{"compound": "In4Te2SeS", "space_group": "Cm", "method": "PET-MAD-S 1.6+D3(BJ) (machine-learned potential)", "incompressibility [GPa]": 28}
{"compound": "Hg5SeTe4", "space_group": "Cm", "method": "Stillinger-Weber (force field)", "incompressibility [GPa]": 44}
{"compound": "ZrHf3N4", "space_group": "R-3m", "method": "PET-OMat-S (machine-learned potential)", "incompressibility [GPa]": 248}
{"compound": "ZnMg3Si4N8", "space_group": "P1", "method": "MACE-MPA-0 (machine-learned potential)", "incompressibility [GPa]": 170}
{"compound": "MgO", "space_group": "F-43m", "method": "PBE", "incompressibility [GPa]": 114, "measured": "MgO (Fm-3m): bulk modulus = 163.1 GPa (experimental value quoted from Sinogeikin and Bass)"}
{"compound": "NbWSi4", "space_group": "Cmmm", "method": "PET-OMat-S (machine-learned potential)", "incompressibility [GPa]": 190}
{"compound": "Se3S", "space_group": "Im-3m", "method": "PBEsol", "incompressibility [GPa]": 86}
{"compound": "InSbSeTe2", "space_group": "R3m", "method": "PET-OMat-S+D3(BJ) (machine-learned potential)", "incompressibility [GPa]": 35}
{"compound": "cubic SnBaO3", "method": "PET-OMAD-S+D3(BJ) (machine-learned potential)", "incompressibility [GPa]": 158, "measured": "bulk modulus = 146 GPa (cubic, ceramic)"}
{"compound": "MoSiO4", "space_group": "Cmmm", "method": "PET-OMAD-S (machine-learned potential)", "incompressibility [GPa]": 276}
{"compound": "Sn3Ge6SeS5Te3", "space_group": "P31m", "method": "PET-OMAD-S (machine-learned potential)", "incompressibility [GPa]": 41}
{"compound": "L12 Cu3Ag", "space_group": "Pm-3m", "method": "r2SCAN", "incompressibility [GPa]": 143}
{"compound": "SnGe3", "space_group": "P-4m2", "method": "PBE", "incompressibility [GPa]": 51}
{"compound": "CuBaO3", "space_group": "P63/mmc", "method": "SevenNet-0 (machine-learned potential)", "incompressibility [GPa]": 79}
{"compound": "Zn2SeS", "space_group": "P-4m2", "method": "r2SCAN", "incompressibility [GPa]": 71}
{"compound": "AlInCu2O4", "space_group": "C2/m", "method": "PBE", "incompressibility [GPa]": 139}